DFT results

According to PBE, monoclinic InZn2Sc3O8 (#8) (+1.5% equibiaxial strain in (010)) has a volume of 13.1 Å³/atom.

According to MACE-MPA-0 (machine-learned potential), rhombohedral GaAlO3 (#161) has a volume of 9.3 Å³/atom.

At the PET-OMat-S (machine-learned potential) level, orthorhombic WTiO5 (#31) (+1.6% equibiaxial strain in (001)) shows a volume of 13.8 Å³/atom.

According to PET-OMAD-S (machine-learned potential), RbIn3Se2 (P6/mmm) has a volume of 28.7 Å³/atom.

When RbAgF3 (I4/mcm) is measured, the volume is 16.94 Å³/atom (diffraction). At the SevenNet-0 (machine-learned potential) level, RbAgF3 (Pm-3m) (started as Pm-3m) shows a volume of 17.4 Å³/atom.

At the r2SCAN+D3(BJ) level, Sr4In2PN (Amm2) shows a volume of 29.4 Å³/atom.

In the lab, unstrained InCuSe2 (I-42d) shows a volume of 24.29 Å³/atom (diffraction). At the PBE level, orthorhombic InCuSe2 (#31) (+1% equibiaxial strain in (010)) shows a volume of 25.9 Å³/atom.

At the LDA level, rhombohedral Hg2AsBr (#160) shows a volume of 30.0 Å³/atom.

At the LDA level, trigonal ordered InP0.5As0.5 (#156) shows a volume of 26.0 Å³/atom.

At the rigid-ion Morse (force field) level, orthorhombic ordered Ca0.5Sr0.5TiO3 (#25) (uniaxial strain ε = +0.75% along [100]) (remark: doubtful) shows a volume of 11.8 Å³/atom.

Experiment gives Cu (Fm-3m) a volume of 11.49 Å³/atom (180 K, diffraction). At the MACE-MPA-0 (machine-learned potential) level, Cu (Fm-3m) shows a volume of 12.1 Å³/atom.

At the PBEsol level, InAlPAs (R3m) (+1% biaxial strain in the (10-10) plane) shows a volume of 24.4 Å³/atom.